Simulation summary

compound, symmetry, system, measured, functional, remark, result
Zr0.625Ru0.375O2, Pbcn, random solid solution, -, HSE, -, calculated band gap 1.57 eV
Zr3Br4Cl2, P3m1, -, -, r2SCAN+rVV10 shifted to the HSE06 gap, -, direct absorption at 589 nm 22 per μm
K4Na2TeO6, P21/c, hole carriers, -, r2SCAN+SOC, "The holes are so heavy that they may hop rather than move in bands, which the calculation assumes", highest power factor over relaxation time (300 K) 6.1 ×10¹⁰ W/(m K² s); highest power factor over relaxation time (600 K) 5.4 ×10¹⁰ W/(m K² s); highest power factor over relaxation time (900 K) 4.5 ×10¹⁰ W/(m K² s)
Y3CuZn, Cmcm, -, -, r²SCAN, -, field gradient Vzz (Cu) 0.58 ×10²¹ V/m²; field gradient's asymmetry (Cu) 0.40; quadrupole coupling size (Cu) 3.11 MHz; highest NQR line (Cu) 1.59 MHz; field gradient Vzz (Zn) 0.19 ×10²¹ V/m²; field gradient's asymmetry (Zn) 0.55
GeNbSe4, P21, -, -, r2SCAN+rVV10, -, energy above hull 54 meV/atom; cohesive energy 4.21 eV/atom; density 5.72 g/cm³
ZrCuSiAs, P4/nmm, hole carriers, -, r2SCAN+SOC, "The undoped crystal's own electrons and holes change the coefficient by 10 μV/K or more up to 10²¹ per cm³ at 300 K, up to 10²¹ at 600 K and up to 10²¹ at 900 K, and the second set's often at heavier doping and lower temperature too. Those values, of which some even have their sign reversed, hang on the overlap, and on giving electrons and holes the same relaxation time. r2SCAN can close a real gap. HSE06 gives these bands no gap", Seebeck coefficient at 600 K (doping 1e+19 per cm³) -13 μV/K
C2H6KN4O4P, Fdd2, -, -, r2SCAN+rVV10, -, vibrational free energy (1000 K) -6 meV/atom
Cu2TiSe3, C2/m, "Mg at the Cu position (MgCu), atomic position 4i: 0.04, 0, 0.16", -, HSE, further charges may be stable, transition level above valence band (+1/0) 0.51 eV; transition level below conduction band (+1/0) 0.33 eV
Na4MgTeO6, C2, "Ca at the Na position (CaNa), 2a site, fractional coordinates 0, 0.32, 0, growth limit where the defect forms most readily", -, r2SCAN with HSE06 band edges, further charges may be stable, formation energy with Fermi level in mid gap -0.23 eV
Rh2Se3, Pbcn, hole carriers, -, r2SCAN+SOC, "The undoped crystal's own electrons and holes change the coefficient by 10 μV/K or more up to 10²⁰ per cm³ at 300 K, up to 10²⁰ at 600 K and up to 10²¹ at 900 K, and the second set's often at heavier doping and lower temperature too. Those values, of which some even have their sign reversed, hang on the overlap, and on giving electrons and holes the same relaxation time. r2SCAN can close a real gap", Seebeck coefficient at 900 K (doping 1e+18 per cm³) -5 μV/K; Seebeck coefficient at 900 K (doping 1e+19 per cm³) -3 μV/K; Seebeck coefficient at 900 K (doping 1e+20 per cm³) 14 μV/K
Ca6TeSe5, C2/m, -, -, r2SCAN+rVV10 and r2SCAN, -, hole polaron mass 0.90 m_e
CoPdPtAu, P4mm, -, -, r²SCAN, -, mean Bader charge (Co) 0.61 e; mean Bader charge (Pd) -0.19 e; mean Bader charge (Pt) -0.36 e; mean Bader charge (Au) -0.07 e
Ti2AuIn, P4/mmm, -, -, r²SCAN, -, Neel temperature 180 K; mean field temperature 329 K; Curie Weiss temperature 249 K
KAg2RuBr8, P-1, -, -, HSE, -, calculated band gap 0.13 eV
Co4NiIr4, I4/mmm, -, -, r²SCAN, -, field gradient's asymmetry (Co) 0.24
2H-silver gallium oxide, -, -, -, r2SCAN+SOC, "The undoped crystal's own electrons and holes change the coefficient by 10 μV/K or more up to 10¹⁸ per cm³ at 900 K, and the second set's often at heavier doping and lower temperature too. Those values hang on the gap, and on giving electrons and holes the same relaxation time. r2SCAN usually makes a gap too narrow. HSE06 gives these bands a gap of 2.05 eV", "undoped conductivity over relaxation time (a, 600 K) 0.00021 ×10¹⁸ per Ω m s; undoped conductivity over relaxation time (c, 600 K) 0.00037 ×10¹⁸ per Ω m s"
tin selenohypodiphosphate (Sn2P2Se6), P21/c, -, -, r2SCAN+SOC, "The undoped crystal's own electrons and holes change the coefficient by 10 μV/K or more up to 10¹⁸ per cm³ at 900 K, and the second set's often at heavier doping and lower temperature too. Those values hang on the gap, and on giving electrons and holes the same relaxation time. r2SCAN usually makes a gap too narrow. HSE06 gives these bands a gap of 1.67 eV", "undoped Seebeck coefficient (best conducting, 600 K) -710 μV/K; undoped Seebeck coefficient (second, 600 K) 335 μV/K; undoped Seebeck coefficient (second, 900 K) 50 μV/K; undoped Seebeck coefficient (third, 600 K) -415 μV/K"
Mn2HfS4, P4122, "neutral vacancy on the Hf sublattice (VHf), Hf-rich limit", -, r²SCAN, "ends as Mn on Hf's site, 4.5 Å from a vacancy of Mn", formation energy 6.10 eV
calcium scandate (CaSc2O4), Cmcm, O self-interstitial (O_i), -, r2SCAN with HSE06 band edges, -, transition level above valence band (+2/+1) 0.05 eV
ordered Ba2Mg0.5Zn0.5, P4/mmm, -, -, r²SCAN, -, hydrostatic bulk modulus 13.1 GPa
NaIrIO6, P312, -, -, r²SCAN, -, quadrupole coupling size (Ir) 514 MHz; highest NQR line (Ir) 261 MHz; field gradient's asymmetry (I) 0.07
BaSr2LaRh, P4/mmm, -, -, r²SCAN, -, lowest plasmon 4.56 eV; width of clear window above plasmon 0.00 eV
BaIr3Ga2, P6/mmm, -, -, r²SCAN, -, quadrupole coupling size (Ir) 299 MHz; highest NQR line (Ir) 150 MHz
DyNiSb, F-43m, on the r2SCAN structure, band gap = 0.13 eV (quoted experiment), G0W0@r2SCAN, 4f levels left out, calculated band gap 0.57 eV